| crystal | symmetry | case | functional | remark | result | experimental value |
|---|---|---|---|---|---|---|
| rhombohedral ScSnO2 | R-3m | - | MACE-MPA-0 (machine-learned potential) | - | G_VRH 49.12 GPa; Hill-averaged Young's modulus 127.6 GPa; C11 193.2 GPa; C12 66.28 GPa; C13 44.16 GPa; C33 260.8 GPa | - |
| hexagonal Y3PtGa3Sn2(10-10) surface | P-62m | film 6.3 angstroms in thickness | SG4 | doubtful | density of states within about 0.2 eV of the Fermi energy 0.499 states/eV per atom | - |
| cubic samarium nitride | Fm-3m | - | GGA-PBEsol | - | atomic volume 15 Å^3/atom | volume 16.08 Å³/atom (diffraction) |
| zinc-blende ZnTe | - | - | DSH | - | calculated max. energy gap near EF 2.625 eV; calculated HOMO-LUMO gap 2.625 eV | band gap 2.26 eV |
| orthorhombic SnPb3Se2Te2 | Imm2 | - | r²SCAN | - | optical absorption threshold at 10 per micron 1.292 eV; reflectance at 589 nm 58.51 %; n at 589 nm 5.902; extinction coefficient κ (λ = 589 nm) 3.044; n at 193 nm 1.157; extinction coefficient κ (λ = 193 nm) 1.323 | - |
| NiGa3 | P42/mnm | - | PBEsol+DMFT | - | maximum long-time d-shell magnetic moment in the paramagnetic phase 0.048 μB; instantaneous d-shell moment (maximum over sites) 0.968 μB; mass enhancement m*/m 1.081 | - |
| cubic ordered In0.25Ga0.75Sb | Pm-3m | - | SevenNet-0 (machine-learned potential) | - | incompressibility 47 GPa | - |
| tetragonal Zr5Zn4Ga | P4/mmm | - | HSE | doubtful: it includes the strain energy of another functional's geometry | formation energy from the elements -0.3 eV/atom | - |
| Ge3Si | Pmc21 | - | r²SCAN | - | a-axis lattice constant 3.950 Å; cell parameter along the b axis 6.835 Å; lattice parameter c 6.523 Å | - |
| rhombohedral VMo2C2(11-20) surface | R-3m | film 10.3 angstroms in thickness | r2SCAN+SOC | - | density of states within about 0.2 eV of the Fermi energy 0.669 states/eV per atom | - |
| monoclinic CuAlSeS | Cc | - | PET-OMat-S (machine-learned potential) | - | incompressibility 73 GPa | - |
| RuB | Immm | (010) surface, 9.8 Å film | vdW-DF3-opt2 | - | density of states within about 0.2 eV of the Fermi energy 0.528 states/eV per atom | - |
| SnSSe | R3m | neutral S vacancy (site 2 of 2), 24-atom cell | r²SCAN | - | average outward displacement of the defect's nearest neighbors 0.056 Å; largest host-atom relaxation distance 0.532 Å | - |
| InGaSn2 | P4/mmm | Tl substituting for In, 1 in 8 | HSE | doubtful: the cells may differ in a second way, such as a distortion that only some of them made, so their differences needn't come from the stated change | density of states within about 0.4 eV of the Fermi energy 0.434 states/eV per atom | - |
| tetragonal Ru2PtNiAl4(110) surface | P4/mmm | film 4.3 angstroms in thickness | vdW-DF3-opt1 | - | work function 5.0 eV | - |
| rhombohedral RbSr2O6I | R-3 | Te atom occupying an I lattice site, site fraction 1/4 | r²SCAN | - | substitutional energy -1.2 eV | - |